Task: estimate the PBE+D3(BJ) result for HfMoTe4 (space group Pmn2_1, No. 31).
Answer: average volume per atom 25.7 Å3/atom

Measurements on unstrained NaVO2 (C2/m) find an ordered moment of 0.98 μB (powder, for V).
Task: estimate the GGA-PBEsol result for O3-NaVO2 (+3% biaxial strain in the (001) plane, other dimensions held) (remark: not the ground state).
Answer: max. atomic spin moment ms 1.830 μ_B, E_strain 16.41 meV atom⁻¹ and direction-averaged in-plane stress σip (positive for tension) 8.158 GPa

Task: estimate the r²SCAN result for alpha-WB (-4.5% uniaxial strain along [001]).
Answer: N(E) within ~0.2 eV of EF 0.281 states/eV per atom, E_strain 36.97 meV atom⁻¹ and uniaxial stress (tension positive) -26.37 GPa

Q: What does rev-vdW-DF2 give for NbPtSe2Te2 (space group Pm, No. 6)?
A: The average volume per atom is 24.9 Å3/atom.

Q: What does DFT-LDA give for InSb3Se2Te4 (space group R3m)?
A: The average volume per atom is 28.8 Å3/atom.

Experimentally, Ni (Fm-3m) has a volume of 10.94 Å³/atom (293 K, diffraction).
Task: estimate the GGA-PBEsol result for hcp Ni (space group P63/mmc) (spins alternating (0001) planes).
Answer: average volume per atom 10.4 Å3/atom

Q: What does SCAN give for AuSbS2 (space group C2/m, No. 12) (at 2 GPa)?
A: The density of states at the Fermi level is 0.214 states/eV per atom.

Task: estimate the r²SCAN result for Pb6GaBi (space group R-3m, No. 166).
Answer: N(E) within ~0.2 eV of EF 0.596 states/eV per atom